First-principles data

* trigonal Mo₂TiSi₃C₆ (P3m1): r2SCAN density of states within about 0.4 eV of the Fermi level 0.308 states/eV per atom
* tetragonal CoB (I4₁/amd), ε_biax = +0.5% in the (001) plane: r2SCAN (remark: doubtful: the average over energy may be far from the value at the Fermi level itself, and can even change the other way) density of states within about 0.2 eV of the Fermi level 0.625 states/eV per atom
* CsUF6 (R-3): optPBE-vdW bulk modulus 17 GPa
* monoclinic CdSnMg₂Se₄ (C2/m), in the Mg₂SnZnSe₄ lattice: r²SCANh theoretical smallest direct gap 2.359 eV
* tetragonal Al₄GaIr₅ (P4/mmm), applied [110]–[001] shear of +1.5%: r2SCAN theoretical band gap 0.0 eV
* tetragonal FeGe₂ (P4/mmm), moments aligned ferromagnetically: PBEsol elastic constant C13 68.67 GPa, elastic constant C33 338.0 GPa, elastic constant C44 78.01 GPa, largest spin moment on one atom 0.177 μB, Poisson's ratio (Hill average) 0.253, longitudinal speed of sound in a polycrystal 5.650 km/s; vs experiment: FeGe2 (I4/mcm): ordered moment 1.2 μB (for Fe)
* monoclinic Mo₃WP₆Sb₂ (Cm): PBEsol density of states within about 0.4 eV of the Fermi level 0.222 states/eV per atom
* trigonal AlGa₂As₂P (P3m1): PET-OMAD-S (machine-learned potential) bulk modulus 69 GPa